[HSE06] tetragonal InBN₂ (space group I4̄2d, no. 122): calculated largest spacing between adjacent energy levels near the Fermi level = 3.051 eV, calculated ε(lowest unoccupied) − ε(highest occupied) = 3.051 eV
[HSE06] tetragonal Cs₅AuO₂Se (space group P4/mmm, no. 123), point defect Zn_Au, on 1 of 4 sublattice sites: calculated largest spacing between adjacent energy levels near the Fermi level = 1.725 eV, largest atomic spin magnetic moment = 0.020 Bohr magnetons
[MGGAC] MgO (space group Fm-3m): calculated largest spacing between adjacent energy levels near the Fermi level = 6.172 eV, calculated ε(lowest unoccupied) − ε(highest occupied) = 6.172 eV [expt.: band gap = 7.8 eV]
[HSE06] monoclinic potassium octahydrotriborate (space group P2₁/m, no. 11): calculated largest spacing between adjacent energy levels near the Fermi level = 7.426 eV, calculated ε(lowest unoccupied) − ε(highest occupied) = 7.426 eV
[GW (G₀W₀@r²SCAN)] orthorhombic ordered Mg₂.₅Zn₀.₅N₂ (space group Pmmn, no. 59): calculated largest spacing between adjacent energy levels near the Fermi level = 2.071 eV, calculated ε(lowest unoccupied) − ε(highest occupied) = 2.071 eV
[HSE06] trigonal InAl₅PAs₅ (space group P3m1, no. 156), point defect Cd_In, on 1 of 4 sublattice sites: calculated largest spacing between adjacent energy levels near the Fermi level = 1.419 eV, calculated ε(lowest unoccupied) − ε(highest occupied) = 0.000 eV
[PBEsol] orthorhombic KAgO₂ (space group Pmmm, no. 47), neutral point defect Vac_O, calculated in a cell of 32 atoms: calculated largest spacing between adjacent energy levels near the Fermi level = 0.463 eV, calculated ε(lowest unoccupied) − ε(highest occupied) = 0.463 eV
[HSE06] SiO2 (space group P6322), Cr substituting for Si, 1 in 12: calculated largest spacing between adjacent energy levels near the Fermi level = 4.254 eV, calculated ε(lowest unoccupied) − ε(highest occupied) = 4.254 eV, net spin magnetic moment per cell = 2 Bohr magnetons, largest atomic spin magnetic moment = 1.600 Bohr magnetons [expt.: undoped SiO2 (quartz, P3121): band gap = 9.0 eV (approximate)]
[HSE06] lacroixite (NaAlPO₄F), point defect Ge_P, on 1 of 4 sublattice sites: calculated largest spacing between adjacent energy levels near the Fermi level = 5.551 eV, calculated ε(lowest unoccupied) − ε(highest occupied) = 1.487 eV, net spin magnetic moment per cell = 1 Bohr magnetons, largest atomic spin magnetic moment = 0.411 Bohr magnetons
[HISS] YBiO2I2, Se substituting for I (next to 1 Bi, 4 I, 4 O and 4 Y) in a sheet, 1 in 8: calculated largest spacing between adjacent energy levels near the Fermi level = 1.752 eV, calculated ε(lowest unoccupied) − ε(highest occupied) = 1.180 eV, net spin magnetic moment per cell = 1 Bohr magnetons, largest atomic spin magnetic moment = 0.766 Bohr magnetons
[rVV10] BiAlO3 (space group P4mm), Sb substituting for Bi, 1 in 8: calculated largest spacing between adjacent energy levels near the Fermi level = 1.615 eV, calculated ε(lowest unoccupied) − ε(highest occupied) = 1.615 eV
[HISS] orthorhombic LaYO3 (space group Pnma), Lu substituting for La, 25% Lu: calculated largest spacing between adjacent energy levels near the Fermi level = 6.822 eV, calculated ε(lowest unoccupied) − ε(highest occupied) = 6.822 eV